[r2SCAN meta-GGA] Sr3CrN3 [P63/m], (10-12) surface, no spin: workfunction = 2.36 eV
[r2SCAN meta-GGA] NaMn₃V₄O₁₂ [Im3̄], (1 1 0) facet: surface energy per unit area = 1.25 J m-2
[r2SCAN meta-GGA] okayamalite (Ca₂SiB₂O₇), (2 0 1) facet: valence band maximum below the vacuum level = 6.48 eV
[r2SCAN meta-GGA] Rb₃AuGe₄ [Pmmn], temperature: 300: c-axis κ_lat at 300 K from first-principles Boltzmann transport (r²SCAN) = 0.80 W m-1 K-1
[r2SCAN meta-GGA] Sc₄P₃Te [R3̄m]: magnetization M = 0.00 Bohr magnetons per atom
[r2SCAN meta-GGA] AgF [F-43m]: density ρ = 5.51 g cm⁻³, decomposition energy ΔEd (compound minus competing phases) = 156 meV atom⁻¹, cohesive energy per atom = 2.88 eV per atom; vs measured: AgF (Fm-3m): cohesive energy = 136 kcal/mol (six-coordinate structure); AgF (rock salt (B1), Fm-3m): density = 7.076 g/cm³
[r2SCAN+U] CaCrF₆ [R3̄]: average volume per atom = 14.3 A^3/atom; vs measured: volume = 14.54 Å³/atom (diffraction)
[r2SCAN meta-GGA] HfSe₂S [P2₁/m], (1 0 3̄) facet (remark: perhaps lowered by a distortion): surface energy per unit area = 0.11 J m-2
[r2SCAN meta-GGA] GaZrNbO6 [P42nm], (110) surface: valence band maximum below the vacuum level = 7.70 eV
[r2SCAN meta-GGA] molybdic oxide (MoO₃) [R3m]: average volume per atom = 14.2 A^3/atom; vs measured: MoO3 (Pnma): volume = 12.69 Å³/atom (diffraction)
[AFQMC on cohesion (against r2SCAN)] AlPO4 [P21]: ΔE_coh (AFQMC − DFT) = -0.03 eV per atom
[PBEsol+DMFT at 600 K with U = 3.5 eV, paramagnetic] Mn3V2O8 [Cmce], u: 3.5, double counting: following, bands: pbesol, kelvin: 600: DMFT bandgap Eg in the PM phase = 2.17 eV, max. long-lived local moment mz (DMFT, PM phase) = 4.71 Bohr magnetons, highest DMFT-calculated instantaneous local moment along the quantization axis = 4.74 Bohr magnetons
[r2SCAN meta-GGA] HfBe₅ [P6/mmm]: compression modulus = 134 GPa
[r2SCAN meta-GGA] Sr2La2O5 [Cmce], (110) surface (remark: may be polar): surface energy per unit area = 1.16 J m-2
[HSE06 hybrid DFT] CsCu₂Cl₃ [Cmcm]: calculated VBM–CBM gap = 3.44 eV; vs measured: CsCu2Cl3 (Cmcm): optical gap = 4.33 eV (film, 90 K, optical absorption)
[r2SCAN meta-GGA] LiCa4B3N6 [Im-3m], (100) surface: valence band maximum below the vacuum level = 2.36 eV
[DFT (PBEsol)] C14 TiZn2 [P63/mmc], (20-21) surface: surface energy per unit area = 1.78 J m-2
[r2SCAN meta-GGA] Zr₃TiFe₈ [R3m]: shear modulus = 85 GPa, Young's modulus of elasticity = 212 GPa
[r2SCAN meta-GGA] PrSi [Pnma]: density ρ = 5.66 g cm⁻³, decomposition energy ΔEd (compound minus competing phases) = -38 meV atom⁻¹, Fermi-level density of states = 0.66 per eV per atom; vs measured: density = 5.84 g/cm³ (FeB type, X-ray density)
[r2SCAN meta-GGA] TaMoCo₆ [P6̄m2]: formation energy from the elements = 0.01 eV per atom
[r2SCAN meta-GGA] CaMg3O4 [Cmmm], (010) surface: surface energy per unit area = 0.91 J m-2
[r2SCAN meta-GGA] beta-digallium triselenide [Cc]: shear modulus = 23.2 GPa, Young's modulus of elasticity = 57 GPa; vs measured: Ga2Se3 (F-43m): Young's modulus = 60.5 GPa (Berkovich nanoindentation)
[r2SCAN meta-GGA] Ni23B6 [Fm-3m]: density ρ = 8.51 g cm⁻³, decomposition energy ΔEd (compound minus competing phases) = 29 meV atom⁻¹, cohesive energy per atom = 5.14 eV per atom, Fermi-level density of states = 0.74 per eV per atom
[DFT (PBEsol)] SrIr₄B₄ [P4₂/n], (3 1 0) facet: surface energy per unit area = 1.78 J m-2
[HSE06 hybrid DFT] C5A3 (pentacalcium trialuminate): calculated smallest valence-to-conduction band separation at the same k-point = 6.00 eV
[r2SCAN+rVV10] Hg₅O₄Cl₂ [Ibam]: shear modulus = 14 GPa, Young's modulus of elasticity = 40 GPa
[r2SCAN+rVV10] In₂BiSe [P3̄m1]: density ρ = 6.37 g cm⁻³, decomposition energy ΔEd (compound minus competing phases) = 93 meV atom⁻¹, cohesive energy per atom = 2.87 eV per atom, Fermi-level density of states = 0.01 per eV per atom
[r2SCAN meta-GGA] SmCu₄Hg [F4̄3m]: average volume per atom = 15.6 A^3/atom
[r2SCAN meta-GGA] PbZnF₆ [R3̄], (011̄5) facet: surface energy per unit area = 0.51 J m-2
[diffusion Monte Carlo on cohesion (with LDA's fixed nodes)] Al2SiSe [I-42d]: atomisation energy per atom calculated with diffusion QMC = 3.96 eV per atom
[r2SCAN+rVV10] AcBi₃S₆ [P2₁/m]: formation energy from the elements = -0.99 eV per atom
[r2SCAN meta-GGA] ZrNb₇ [R3̄m]: shear modulus = 19 GPa, Young's modulus of elasticity = 55 GPa